Calculated properties

GeO12Si4Sn (space group C2), at 8 GPa | DFT (PBE) | volume: 11.8 Å^3/atom
ordered In0.2Ga0.8P0.4Sb0.6 (space group R3m), +1.5% biaxial strain in the (0001) plane | PBE+D3(BJ) | average DOS within approximately ±0.2 eV of the Fermi level: 0.035 states/eV per atom
Be3CuO4 (space group Amm2) | DFT (PBE) | volume: 8.5 Å^3/atom
Si4TaTi3 (space group Pmmm) | PET-OMAD-S (machine-learned potential) (remark: without LO-TO splitting) | highest-frequency Γ mode without LO–TO splitting: 394 cm-1
KNiPS4 (space group P42/mnm), +1% biaxial strain in the (001) plane | r2SCAN meta-GGA | theoretical VBM–CBM gap: 1.18 eV
ordered W0.625Mo0.375 (space group P2), at 8 GPa | DFT (PBE) | theoretical VBM–CBM gap: 0.00 eV
tetragonal O3PbTi (space group P4mm), +1.6% uniaxial strain along [001], other dimensions held | DFT (PBE) (remark: without LO-TO splitting) | highest-frequency Γ mode without LO–TO splitting: 756 cm-1 [experimental value: unstrained O3PbTi (tetragonal perovskite, P4mm): highest zone-centre phonon = 626.8 cm⁻¹ (ceramic, 300 K, unpolarised Raman)]
In6PSb5 (space group Pm) | DFT (PBEsol) | volume: 33.0 Å^3/atom
InSbTi6 (space group P-6m2), at 7.5 GPa | SevenNet-0 (machine-learned potential) | volume: 17.0 Å^3/atom
ordered ZnS0.5Se0.5 (space group P3m1), +1.6% biaxial strain in the (0001) plane | Stillinger-Weber (force field) | strain energy per atom: 4.474 meV/atom | average in-plane stress (tensile positive): 2.071 GPa
Ba4PbZr5O15 (space group Cmmm) | r2SCAN+rVV10 | volume: 14.7 Å^3/atom
Fe5CoTe6 (space group P-3m1) | DFT (PBE) | heat of formation: 0.04 eV/atom
WMoO6 (space group P4/mmm), P4/mmm order with 67% unlike pairs | r2SCAN+rVV10 (remark: doubtful: it includes the strain energy of another functional's geometry) | E − E(Fm-3m ordering): -0.422 meV/atom
Ge2Pd2Th (space group I4/mmm) | r2SCAN+SOC (remark: doubtful: it includes the strain energy of another functional's geometry) | heat of formation: -0.84 eV/atom
S2Se2TaW, free-standing 2D crystal | DFT (PBE) | average DOS within approximately ±0.2 eV of the Fermi level: 0.471 states/eV per atom
CCrNbSi (space group R3m) | MACE-MPA-0 (machine-learned potential) | bulk modulus B0: 165 GPa
alpha-SeSn, +2.25% uniaxial strain along [010] | LDA (VWN) (remark: doubtful) | harmonic average of the effective mass of holes over crystal directions: 0.243 m_0 [experimental value: unstrained SeSn (orthorhombic, Pnma): hole mass = 0.15 m_e (density-of-states)]
ordered CaCl0.4Br1.6 (space group P4/n), on the lattice of Sr5Cl2Br8 | PET-OMAD-S (machine-learned potential) | bulk modulus B0: 17 GPa
Li13Sn5 (space group P-3m1) | DFT-LDA | heat of formation: -0.47 eV/atom
O4TaV (space group I41md) | BLYP | theoretical VBM–CBM gap: 0.00 eV
CuZr (space group Pm-3m), +3% biaxial strain in the (111) plane | LDA (VWN) | average DOS within approximately ±0.2 eV of the Fermi level: 1.446 states/eV per atom | Fermi velocity averaged over the Fermi surface: 2.811 10⁵ m/s | largest atomic spin magnetic moment: 0.000 μ_B
PbCd5S2Se4 (space group Cm) | r2SCAN+rVV10 (remark: doubtful) | harmonic average of the effective mass of holes over crystal directions: 0.916 m_0
MgGeO3 (space group P4mm), at 1.5 GPa | GW (G0W0 from LDA) | theoretical VBM–CBM gap: 3.65 eV [experimental value: MgGeO3 (Pbca) at ambient pressure: optical gap = 5.68 eV (polycrystal, 295 K, diffuse reflectance)]
ordered Hf0.75Zr0.25S1.25Se0.75 (space group Pm) | HSE06 hybrid DFT | theoretical minimum direct energy gap: 1.190 eV
AuBe (space group Pm-3m) | PET-MAD-S 1.6 (machine-learned potential) | heat of formation: -0.06 eV/atom
AlGaO3 (space group Cm), +1.5% uniaxial strain along [001] | MACE-MPA-0 (machine-learned potential) | volume: 10.3 Å^3/atom
ilmenite FeO3Ti (space group R-3), -1% uniaxial strain along [0001] | DFT (PBEsol) | net magnetization: 0.80 μB/atom
Ag3Pd3Sn2 (space group Pmm2) | PET-OMat-S (machine-learned potential) | Voigt–Reuss–Hill shear modulus: 26.25 GPa | Young's modulus E in the Hill approximation: 72.82 GPa
Cu2InAlO4 (space group Imm2), +0.5% biaxial strain in the (100) plane | DFT (PBE) | maximum first-shell Al–neighbour separation r_max: 2.007 Å | out-of-plane strain normal to (100): -0.402 %
wurtzite MgSe (space group P63mc) | DFT (PBEsol) | lowest optical-branch frequency at the BZ center (negative for an imaginary mode): 53.91 cm-1
AlN (space group F-43m) | DFT-LDA | volume: 10.3 Å^3/atom [experimental value: AlN (P63mc): volume = 10.43 Å³/atom (diffraction)]
AsGaP2Sb2 (space group Cm) | DFT (PBE) (remark: doubtful: the gap is so narrow that the bands may be inverted) | conduction-band effective mass: 0.59 m_0